First-principles data

Task: estimate the PBEsol result for orthorhombic Ni<sub>10</sub>Zn<sub>3</sub>Si<sub>3</sub> (Amm2) ((010) in-plane biaxial strain of +0.75%).
Answer: distance from Ni to its farthest first-shell neighbor 2.723 Å and out-of-plane strain normal to (010) -1.117 %

Q: What does HSE06@PBE give for CaSeO4 (P6222)?
A: The computed band gap is 5.92 eV.

Task: estimate the CHGNet 0.3.0+D3(BJ) (machine-learned potential) result for AlBNP (P-6m2) (-2% uniaxial strain along [11-20]).
Answer: average volume per atom 14.7 Å^3/atom

Task: estimate the r2SCAN result for GaB6As5Sb2 (R3m) (remark: doubtful: the gap is so narrow that the bands may be crossed or inverted).
Answer: computed band gap 0.12 eV

Task: estimate the PBEsol result for orthorhombic CuVSSe (Pmm2) ((001) in-plane biaxial strain of -0.5%).
Answer: density of states within about 0.2 eV of the Fermi energy 0.417 states/eV per atom, mean Fermi velocity ⟨v<sub>F</sub>⟩ 2.530 10⁵ m/s, spin polarisation of the electronic states near the Fermi level 99.73 %, maximum atom-resolved spin moment 1.813 μB, E<sub>strained</sub> − E<sub>unstrained</sub> 0.241 meV atom⁻¹ and mean in-plane stress σ<sub>∥</sub> (positive = tensile) -0.354 GPa

Q: What does PBEsol give for zincblende ZnS?
A: The computed band gap is 2.07 eV.
Measurements on ZnS (F-43m) find a band gap of 3.54 eV (β, 300 K).

Task: estimate the PET-MAD-S 1.6 (machine-learned potential) result for orthorhombic ordered Ge<sub>0.25</sub>Si<sub>0.75</sub>C (Pmm2).
Answer: E<sub>f</sub> -0.17 eV atom⁻¹

Task: estimate the r2SCAN result for YInTaNbO8 (P2).
Answer: E<sub>f</sub> -3.06 eV atom⁻¹

Q: What does PBEsol give for orthorhombic CaFe<sub>2</sub>O<sub>4</sub> (Cmcm)?
A: The net spin moment is 1.04 μB per atom.

Q: What does PBE+D3(BJ) give for trigonal HfSSe (P-3m1)?
A: The calculated density is 6.986 g/cm3, the average distance from each atom to its closest neighbor is 2.606 Å, the a-axis lattice constant is 3.661 Å, the lattice constant c is 11.86 Å and the ⟨d<sub>NN</sub>⟩ (Hf site, 6-fold coordination) is 2.606 Å.
In the lab, HfSSe (P-3m1) shows a = 3.694 Å (CdI2 type).

Task: estimate the GFN1-xTB (tight binding) result for a freestanding sheet of ordered WSe<sub>1.5</sub>S<sub>0.5</sub> (biaxially strained in plane by +0.5%).
Answer: computed band gap 2.00 eV

Q: What does PW91 give for hexagonal WP (P-6m2)?
A: The average volume per atom is 14.8 Å^3/atom.
Experimentally, WP (Pnma) has a volume of 14.39 Å³/atom (diffraction).

Task: estimate the PBE+D3(BJ) result for GaAlSeS (P3m1).
Answer: average volume per atom 22.9 Å^3/atom

Q: What does PBE+D3(BJ) give for LuAgPF (R3m) (at 8 GPa)?
A: The volume change is -7.019 %.

Q: What does PBE+U give for rhombohedral Ca<sub>4</sub>MnO<sub>6</sub> (R-3c)?
A: The maximum atom-resolved spin moment is 3.060 μB.

Task: estimate the PBEsol result for orthorhombic LaAu (Cmcm) (+1% (001) biaxial strain, out-of-plane dimension fixed).
Answer: minimum optical phonon frequency ω<sub>min</sub> at the Γ point (imaginary modes negative) 58.62 cm-1

Task: estimate the PBE result for monoclinic ZrWO<sub>5</sub> (C2) (ordered, space group C2).
Answer: average volume per atom 14.7 Å^3/atom

Task: estimate the SevenNet-l3i5 (machine-learned potential) result for rutile TiO<sub>2</sub> ((001) in-plane biaxial strain of -1.5%).
Answer: E<sub>strained</sub> − E<sub>unstrained</sub> 4.924 meV atom⁻¹ and mean in-plane stress σ<sub>∥</sub> (positive = tensile) -4.997 GPa

Task: estimate the HSE06 result for tetragonal Ga<sub>2</sub>NP (P-4m2).
Answer: computed band gap 0.33 eV

Q: What does PBE+D4 give for B2 AuZn (strained +3% in shear between [001] and [110])?
A: The density of states within about 0.2 eV of the Fermi energy is 0.236 states/eV per atom, the mean Fermi velocity ⟨v<sub>F</sub>⟩ is 15.04 10⁵ m/s, the E<sub>strained</sub> − E<sub>unstrained</sub> is 3.010 meV atom⁻¹ and the τ<sub>shear</sub> is 1.978 GPa.

Task: estimate the revPBE result for C40 NbSi<sub>2</sub>.
Answer: density of states within about 0.2 eV of the Fermi energy 0.363 states/eV per atom

Task: estimate the PBEsol result for tetragonal PbTiO<sub>3</sub> (uniaxial [110] strain of +0.8%).
Answer: directionally averaged hole effective mass (harmonic mean) 0.470 m₀, E<sub>strained</sub> − E<sub>unstrained</sub> 0.486 meV atom⁻¹ and uniaxial tensile stress (negative in compression) 1.363 GPa

Task: estimate the HSE06@PBE result for monoclinic ordered WSSe<sub>0.75</sub>Te<sub>0.25</sub> (Pm).
Answer: computed band gap 1.35 eV

Task: estimate the r²SCAN+rVV10 result for MgSnGe2Sb4 (Cm) (remark: doubtful: it includes the strain energy of another functional's geometry).
Answer: E<sub>f</sub> 0.11 eV atom⁻¹